Computed values

formula	space group	case	theory	remark	result	experimental value
Ni-Zn-Sn compound NiZnSn2	No. 164	(11-20) slab, 8.3 Å film	PBEsol	-	E_vac − EF 4.53 eV	-
hexagonal close-packed zirconium	-	-	PBE	-	electronic DOS in a window of about ±0.4 eV centered on the Fermi energy 1.077 states/eV per atom	-
tantalum vanadium carbide Ta2VC3	No. 71	(001) slab, 18.5 Å film	PBE	doubtful: it includes the strain energy of another functional's geometry	surface energy per unit area 3.55 J/m2	-
magnesium zinc oxide Mg2Zn3O5	No. 160	neutral Mg-on-Zn antisite defect (site 1 of 3), 30-atom cell	HSE06@PBE	-	calculated widest gap in the density of states around EF 3.270 eV; calculated HOMO-LUMO gap 3.270 eV	Zn0.6Mg0.4O (alloy, wurtzite, P63mc): optical gap = 4.35 eV (film, 298 K, approximate, excitonic absorption edge, barrier layers, optical transmittance)
beta-silicon nitride	-	substitutional C impurity at the N site (site 2 of 2), 1 in 16	LDA	-	total magnetization of the cell 1 μB; maximum spin magnetic moment on a single atom 0.704 μB	-
CoCuAl	F-43m	-	PBEsol	-	atomic volume 13.7 Å^3/atom	-
SnSi5Ge6	No. 156	substitutional C impurity at the Ge site (site 5 of 6), 16.7% C	PBE	-	lattice parameter a 3.900 Å; lattice constant c 19.30 Å; mean dopant–neighbour distance over the 4 closest atoms 2.204 Å; relative change in volume per atom -8.680 %	-
Al4PSb3	No. 38	-	PBEsol	-	incompressibility 59 GPa	-
SnGeS2(010) surface	No. 8	5.8 Å film	LDA	-	E_vac − E_VBM 4.47 eV	-
rock-salt manganese(II) oxide	-	-	WC	not the ground state	electronic DOS in a window of about ±0.2 eV centered on the Fermi energy 0.469 states/eV per atom; Fermi-surface average of vF 3.596 10⁵ m/s; near-EF spin polarization 41.62 %; maximum spin magnetic moment on a single atom 4.246 μB	ordered moment = 4.79 μB (for Mn)
strontium zinc antimonide SrZn2Sb2	No. 164	-	r²SCAN	-	lattice parameter a 4.509 Å; lattice constant c 7.731 Å	a = 4.503, c = 7.721 Å (polycrystal)
titanium monosilicide(100) surface	No. 65	7.3 Å film	PBE	doubtful: it includes the strain energy of another functional's geometry	surface energy per unit area 1.46 J/m2	-
silver aluminum indium chloride Ag2AlInCl8	No. 2	-	HSE06@PBE	-	calculated energy band gap 3.44 eV	-
tantalum ruthenium antimonide TaRuSb	No. 216	substitutional Ir impurity at the Ru site, 1 in 8	PBEsol	doubtful	substitution energy 0.28 eV	-
hafnium molybdenum nitride HfMoN2	No. 187	(11-20) slab, 8.9 Å film	r²SCAN	-	electronic DOS in a window of about ±0.2 eV centered on the Fermi energy 0.578 states/eV per atom	-
AgIn5S8	F-43m	-	r²SCAN	-	electronic DOS in a window of about ±0.4 eV centered on the Fermi energy 0.016 states/eV per atom	-
Hf-Mn compound Hf2Mn	No. 227	neutral Hf vacancy (6-fold site), 24-atom cell	PBEsol	-	electronic DOS in a window of about ±0.4 eV centered on the Fermi energy 1.016 states/eV per atom	-
lithium bismuthate	No. 148	-	MACE-MPA-0 (machine-learned potential)	-	c11 149.6 GPa; c12 69.46 GPa; c13 13.41 GPa; c33 71.79 GPa; c44 0.68 GPa; highest Γ-point phonon frequency of the simulation cell 557.8 cm⁻¹	-
Mo2NiB2	Immm	(010) surface, 9.0 Å film	LDA	-	calculated energy band gap 0.00 eV	bulk Mo2NiB2 (Immm): band gap = 0 eV (metallic, no gap)
In2SSe2	No. 8	-	PBE+D3(BJ)	-	atomic volume 25.0 Å^3/atom	-
Mn-Fe-Ni compound MnFeNi	No. 156	(11-20) slab, 3.7 Å film	r²SCAN	doubtful: it includes the strain energy of another functional's geometry	surface energy per unit area 3.09 J/m2	-
SrScSi4	I-4m2	(100) surface, 6.3 Å film	PBEsol	-	calculated energy band gap 0.00 eV	-
scandium zinc aluminum oxide ScZnAlO4	No. 160	(11-20) slab, 6.4 Å film	PBE	-	E_vac − E_VBM 6.05 eV	-
In2Ga3AlAs5P	No. 1	-	PBE	-	calculated energy band gap 0.30 eV	-